compound; space group; case; method; remark; result; experiment
VF₂; P4₂/mnm; -; WC; -; net moment 1.00 μB/atom; -
PbHfO3; P4mm; -; revPBE; -; calculated band gap 2.37 eV; PbHfO3 (perovskite, Pbam): band gap 3.4 eV (optical measurement)
C49 TiSi₂; Cmcm; -; DFT-PBE; doubtful: it includes the strain energy of another functional's geometry; energy relative to the Fddd structure -5.88 meV/atom; -
KLaSn₂O₆; P4/mmm; [110], [001] shear strain component = +4.5%; PBE+D3(BJ); -; calculated smallest direct gap 1.813 eV; -
LiAsSe2; C2/m; -; HSE06@PBE; -; calculated band gap 0.71 eV; LiAsSe2 (Cc): optical gap 1.06 eV (at an unstated temperature)
Hf2ZrC2N; P3m1; +2.4% biaxial strain in the (0001) plane; PET-OMat-S (machine-learned potential); -; "energy relative to the unstrained cell 21.71 meV/atom; mean in-plane stress, positive in tension 11.27 GPa"; -
Cu₂AgZn; Fm3̄m; -; DFT-PBE; -; volume 14.1 Å³/atom; -
TaPt3S6Se2; P2/m; -; PBE+D3(BJ); -; "lattice constant a 5.224 Å; lattice constant b 3.562 Å; lattice constant c 12.20 Å; density 8.166 g/cm³; mean distance to the nearest neighbour 2.430 Å; β of the conventional cell 90.20 °"; -
Ba₂Ag₂PBi; P6̄m2; -; DFT-PBEsol; doubtful; lattice constant c 8.954 Å; -
SrAgSF; P4/nmm; -3.6% strain along the [001] axis, no transverse cell relaxation; DFT-PBEsol; doubtful; "mean electronic relative permittivity 5.380; long-wavelength refractive index (mean over directions) 2.320"; -
K₃BiCl₆; Fm3̄m; -; DFT-r2SCAN; -; "density 2.528 g/cm³; mean distance to the nearest neighbour 2.970 Å; lattice constant a 11.23 Å; mean distance from the Bi site to its 6 nearest neighbours 2.690 Å"; -
Na3SbS3; R3c; at 4 GPa; DFT-PBEsol; -; volume 19.9 Å³/atom; -